First-principles data

With GGA-PBEsol, we obtain for titanium orthosilicate (space group P2) a mean separation ⟨d⟩ between titanium and its 4 closest neighbors of 1.804 Å.
Calculations on neutral gallium on the indium site (GaIn) (site 1 of 2) in In2Ga3AlAs6 (indium gallium aluminum arsenide) (space group Cm) (36-atom supercell, referenced to the pure elements) with MACE-MPA-0 (machine-learned potential) yield a formation enthalpy of -0.29 eV.
Calculations on a (11-20)-oriented surface of LaYSb2 (lanthanum yttrium antimonide) (space group R-3m) (4.5 Å thick film) with GGA-PBE yield an E_vac − E_CBM of 3.47 eV.
With GGA-PBEsol, we obtain for a (10-10)-oriented surface of InGaS3 (indium gallium sulfide) (space group R32) (7.3 Å thick film) an ionization potential of 6.35 eV.
Calculations on an ultrathin sheet of α-germanium monoselenide (4-layer slab) with rev-vdW-DF2 yield a cleaving energy of 0.49 J/m^2.
Calculations on a (110)-oriented surface of cubic lithium iodide (6.4 Å thick film) with GGA-PBE yield a computed bandgap energy of 3.20 eV. When bulk LiI (Fm-3m) is measured, the band gap is 5.9 eV.
Calculations on a (11-20)-oriented surface of MgHgZn2S4 (magnesium mercury zinc sulfide) (space group P3m1) (5.9 Å thick film) with PET-OMat-S (machine-learned potential) yield a surface energy γ of 0.35 J/m^2.
Calculations on MnP-type PdGe (space group Pnma) with GGA-PBEsol yield an average volume per atom of 15.8 Å^3/atom. When it is measured, the volume is 15.75 Å³/atom (diffraction).
With GGA-PBE, we obtain for the (11-20) surface of KYS2 (space group R-3m) (6.1 Å film) an ionization potential of 4.28 eV.
With r²SCAN, we obtain for InBP2 (space group P3m1) a mean density of states in a window of roughly ±0.2 eV centred on E_F of 0.046 states/eV per atom.
With GGA-PBEsol, we obtain for a (100)-oriented surface of Si2CGe (space group Pmn2_1) (5.1 Å thick film) a surface energy γ of 1.39 J/m^2.
Calculations on an ultrathin sheet of Sb2O2BrI (space group P4mm) (layer number N = 1) with LDA (remark: doubtful) yield an ionization potential of 6.41 eV.
With GGA-PBE, we obtain for WSiC2 (space group P6_3mc) (remark: doubtful: it includes the strain energy of another functional's geometry) an E_form of 0.31 eV per atom.
Calculations on a sulfur substitutional on antimony (SSb) (site 6 of 6) in In2Ga3AlSb6 (indium gallium aluminum antimonide) (space group P3m1) (1 out of 18) with GGA-PBEsol yield a substitution energy of -0.20 eV.
With GGA-PBEsol, we obtain for a (001)-oriented slab of MgMnGe (magnesium manganese germanide) (t ≈ 13 Å, outermost Mg atoms replaced with Al) a largest local spin magnetic moment μ_spin of 2.109 μB.
Calculations on a (10-10)-oriented surface of InAlO3 (indium aluminum oxide) (space group P6_3/mmc) (5.6 Å thick film) with GGA-PBEsol yield an ionization potential of 6.11 eV.
Calculations on the (010) surface of Cu2ClI (space group Pmc21) (14.0 Å film) with PET-OMAD-S (machine-learned potential) yield a surface energy γ of 0.00 J/m^2.
With GGA-PBE, we obtain for Sn3Ge2C3 (space group Cmm2) a mean density of states in a window of roughly ±0.4 eV centred on E_F of 0.335 states/eV per atom.
With rev-vdW-DF2, we obtain for a (001)-oriented surface of TaNO (space group C2/m) (12.8 Å thick film) an E_vac − E_CBM of 4.58 eV.
Calculations on a (001)-oriented surface of rock-salt lanthanum arsenide (9.3 Å thick film) with GGA-PBE (remark: doubtful) yield a mean density of states in a window of roughly ±0.2 eV centred on E_F of 0.051 states/eV per atom.
With GGA-PBE, we obtain for a (110)-oriented surface of Nb5CN4 (space group I4/m) (9.9 Å thick film) (remark: doubtful: it includes the strain energy of another functional's geometry) a surface energy γ of 1.52 J/m^2.
Calculations on a sulfur substitutional on nitrogen (SN) in Sr2CN2Cl2 (space group C2/m) (12.5% S substitution) with GGA-PBE yield a net spin magnetic moment per cell of 1 μB and a largest local spin magnetic moment μ_spin of 0.383 μB.
With LDA, we obtain for a (110)-oriented slab of barium telluride (t ≈ 10 Å, outermost Ba atoms replaced with Cd) an E_vac − E_CBM of 5.50 eV.
Calculations on 3C-silicon carbide with r²SCAN yield a computed minimum direct band gap of 5.053 eV. As measured, it has a smallest direct gap of 6.0 eV (3C, 298 K).
With LDA, we obtain for a (11-20)-oriented surface of sodium lutetium sulfide (space group R-3m) (3.8 Å thick film) an E_vac − E_CBM of 3.00 eV.
With GGA-PBEsol, we obtain for SiGe5N8 (space group I-4) a polycrystalline longitudinal elastic wave velocity v_l of 8.004 km/s, a polycrystalline transverse sound velocity of 4.448 km/s and a Θ_D (elastic) of 663.4 K.
With GGA-PBE, we obtain for a (11-20)-oriented surface of In2CS (space group R3m) (5.8 Å thick film) an E_vac − E_CBM of 4.36 eV.
Calculations on an ultrathin sheet of SO6I2 (space group C2/c) (layer number N = 1) with PBE+D3(BJ) yield a cleaving energy of 0.23 J/m^2.
With r²SCAN, we obtain for the (11-20) surface of Li5NCl2 (space group R-3m) (9.0 Å film) an E_vac − E_CBM of 1.54 eV.
Calculations on a (010)-oriented surface of Zr3Ti2VC6 (zirconium titanium vanadium carbide) (space group C2/m) (4.8 Å thick film) with r²SCAN (remark: doubtful: it includes the strain energy of another functional's geometry) yield a surface energy γ of 3.48 J/m^2.
Calculations on a (101)-oriented surface of Mg-Zn compound Mg2Zn (space group I4/mmm) (9.3 Å thick film) with GGA-PBE (remark: doubtful) yield a mean density of states in a window of roughly ±0.2 eV centred on E_F of 0.498 states/eV per atom.
Calculations on neutral gold on the magnesium site (AuMg) in CsCl-type MgAu (32-atom supercell, Mg-rich conditions) with SevenNet-l3i5 (machine-learned potential) yield a formation enthalpy of 2.12 eV.